Simulation summary

Compound & Space group & Case & Theory & Remark & Result & experiment \\
\hline
monoclinic C$_{13}$H$_{10}$N$_{4}$O$_{5}$ & C2 & under an applied pressure of 0.5 GPa & r2SCAN+D3(BJ) & - & lattice parameter a 20.21 angstrom; b-axis lattice constant 4.700 angstrom; lattice parameter c 6.583 angstrom; theoretical density 1.696 g cm⁻³; avg. NN distance r$_{NN}$ 1.147 angstrom; d$_{min}$(O–first shell) 1.223 angstrom & C13H10N4O5 (C2): a = 20.95, b = 4.712, c = 6.715 Å (single crystal, single-crystal X-ray diffraction, on the paper's own axes) \\
tetragonal MnPd$_{2}$Co & I4/mmm & - & DFT-PBEsol & - & M$_{orb}$ for the most magnetic atomic species 0.009 μ_B & - \\
TaAg2 & Immm & - & LAK & doubtful: it includes the strain energy of another functional's geometry & heat of formation 0.60 eV atom⁻¹ & - \\
orthorhombic Pd$_{2}$CdIn$_{5}$ & Amm2 & under an applied pressure of 3 GPa & DFT-PBEsol & - & volume per atom 20.0 Å³ per atom & - \\
triclinic HgGaCl$_{4}$ & P$\bar{1}$ & +1.2% strain applied along the [100] axis & rev-vdW-DF2 & - & E$_{strain}$ 0.082 meV atom⁻¹; uniaxial stress σ (positive in tension) 0.202 GPa & - \\
Cu4P3Te4 & P-1 & - & DFT (LDA) & - & calculated bandgap energy 0.55 eV & - \\
monoclinic Pb$_{8}$S$_{5}$Se$_{3}$ & C2/m & C2/m configuration, 38% heteroatomic pairs & DFT-PBEsol & - & relative energy taking the Cm atomic ordering with 42% unlike-species pairs as zero -0.806 meV atom⁻¹ & - \\
trigonal CoNi$_{4}$Ru$_{2}$Al$_{4}$ & P3m1 & [11$\bar{2}$0]–[1$\bar{1}$00] shear strain: +0.75% & DFT-r2SCAN & - & density of states N(E) averaged over approximately E$_{F}$ ± 0.4 eV 0.655 states/eV per atom; spin polarization P close to the Fermi level -28.79 %; max. atomic spin moment m$_{s}$ 1.165 μ_B & - \\
orthorhombic AgTeS$_{2}$ & Pmn2$_{1}$ & under an applied pressure of 2 GPa & DFT-r2SCAN & - & lattice parameter a 3.553 angstrom; b-axis lattice constant 7.435 angstrom; lattice parameter c 7.089 angstrom; theoretical density 5.313 g cm⁻³; avg. NN distance r$_{NN}$ 2.363 angstrom; d$_{min}$(Te–first shell) 2.316 angstrom & - \\
orthorhombic Mn$_{3}$Co$_{3}$Ni$_{2}$ & Immm & - & DFT-PBEsol & doubtful & lattice parameter c 15.40 angstrom & - \\
tetragonal Gd$_{2}$NiAl$_{4}$Si$_{2}$ & I4/mmm & - & DFT-PBEsol & - & lattice parameter a 4.089 angstrom; lattice parameter c 19.16 angstrom; theoretical density 5.568 g cm⁻³; avg. NN distance r$_{NN}$ 2.600 angstrom & - \\
monoclinic TaMnSe$_{5}$ & P2$_{1}$/m & treated as non-magnetic & DFT-HSE06 & - & density of states N(E) averaged over approximately E$_{F}$ ± 0.4 eV 0.270 states/eV per atom & - \\
orthorhombic Ca$_{2}$Co$_{2}$Cu & Immm & - & SevenNet-l3i5 (machine-learned potential) & doubtful: it relaxed to a cell whose proportions differ from the given one's by over 8% & Hill shear modulus 27.67 GPa; Hill Young's modulus E$_{H}$ 71.75 GPa; Poisson's ratio (Hill) 0.296; longitudinal sound velocity v$_{l}$ (polycrystalline) 4.568 km s⁻¹; aggregate shear-wave velocity V$_{S}$ 2.457 km s⁻¹; Θ$_{D}$ (elastic) 306.4 K & - \\
monoclinic Al$_{2}$SeSCl$_{2}$ & Pm & - & r2SCAN+D3(BJ) & - & photon energy at which the absorption coefficient reaches 10 μm⁻¹ 4.982 eV; reflectance (589 nm) 12.19 %; refractive index at a wavelength of 589 nm 2.073; absorption index k at 589 nm 0.000; refractive index at a wavelength of 193 nm 2.732; absorption index k at 193 nm 1.605 & - \\
ScZr3Cu4 & I4/mmm & I4/mmm order with 50% unlike pairs & DFT-r2SCAN & - & density of states N(E) averaged over approximately E$_{F}$ ± 0.4 eV 1.076 states/eV per atom; ΔE relative to the P4/mmm configuration 8.649 meV atom⁻¹ & - \\
cubic La$_{6}$In$_{2}$C & Fm$\bar{3}$m & under an applied pressure of 1.5 GPa & optPBE-vdW & - & density of states N(E) averaged over approximately E$_{F}$ ± 0.2 eV 1.049 states/eV per atom & - \\
Fr2TiH6 & P-3m1 & - & DFT-PBEsol & - & calculated smallest direct gap 0.777 eV & - \\
Rb2PdPtO4 & Amm2 & +2.4% biaxial strain in the (100) plane, other dimensions held & PBEsol+DMFT & - & largest lasting magnetic moment of any d shell in the paramagnetic regime 0.061 μ_B; largest instantaneous d-shell magnetic moment 0.906 μ_B; mass enhancement factor 1.007 & - \\
tetragonal Sc$_{3}$Ru$_{2}$Fe & P4/mmm & under an applied pressure of 12 GPa & DFT-PBEsol & - & volume per atom 14.5 Å³ per atom & - \\
rhombohedral Ti$_{3}$MoSi$_{4}$C$_{8}$ & R3m & - & DFT-r2SCAN & - & lattice parameter a 3.163 angstrom; lattice parameter c 64.72 angstrom; theoretical density 3.981 g cm⁻³; avg. NN distance r$_{NN}$ 1.934 angstrom; d$_{min}$(Si–first shell) 1.881 angstrom; longest Si bond length in the first coordination shell 1.952 angstrom & - \\
Co2Se3 & P21/m & - & DFT-PBEsol & - & density of states N(E) averaged over approximately E$_{F}$ ± 0.2 eV 0.686 states/eV per atom & - \\
MoV2C & Cmcm & - & DFT-r2SCAN & - & volume per atom 11.3 Å³ per atom & - \\
triclinic C$_{20}$H$_{20}$S$_{2}$ & P$\bar{1}$ & - & r2SCAN+D3(BJ) & - & volume per atom 9.4 Å³ per atom & volume 10.03 Å³/atom (300 K, diffraction) \\
tetragonal PdNi$_{2}$Si$_{2}$ & I4/mmm & - & rSCAN & - & calculated bandgap energy 0.00 eV & - \\
tetragonal calcium titanate & - & - & DFT-HSE06 & - & calculated bandgap energy 3.82 eV & CaTiO3 (perovskite, Pnma): band gap 3.5 eV (approximate) \\
monoclinic MgBePbGeAs$_{4}$ & C2 & - & DFT-r2SCAN & - & calculated smallest direct gap 0.327 eV & - \\
cubic V$_{3}$IrN & Pm$\bar{3}$m & - & DFT-HSE06 & - & Poisson's ratio (Hill) 0.352; longitudinal sound velocity v$_{l}$ (polycrystalline) 6.521 km s⁻¹; aggregate shear-wave velocity V$_{S}$ 3.116 km s⁻¹; Θ$_{D}$ (elastic) 461.5 K & - \\
tetragonal Mn$_{2}$Au$_{3}$ & I4/mmm & under biaxial strain of +3% in the (001) plane, other dimensions fixed & DFT-PBEsol & - & calculated bandgap energy 0.00 eV & - \\
orthorhombic CdPb$_{3}$S$_{3}$Se & Pmmm & - & PET-MAD-S 1.6 (machine-learned potential) & - & lowest optical-branch frequency at the BZ center (negative for an imaginary mode) -58.73 cm-1 & - \\
rhombohedral MgZn$_{6}$S$_{6}$Se & R3m & - & PBEsol+D3 & - & calculated smallest direct gap 1.766 eV & - \\
tetragonal Sn$_{4}$Ta$_{4}$TeSe$_{3}$ & I4mm & - & r2SCAN+D3(BJ) & doubtful & B$_{0}$ 52 GPa & - \\
rhombohedral ScBN$_{2}$ & R3m & - & QSGW & - & calculated bandgap energy 4.21 eV & - \\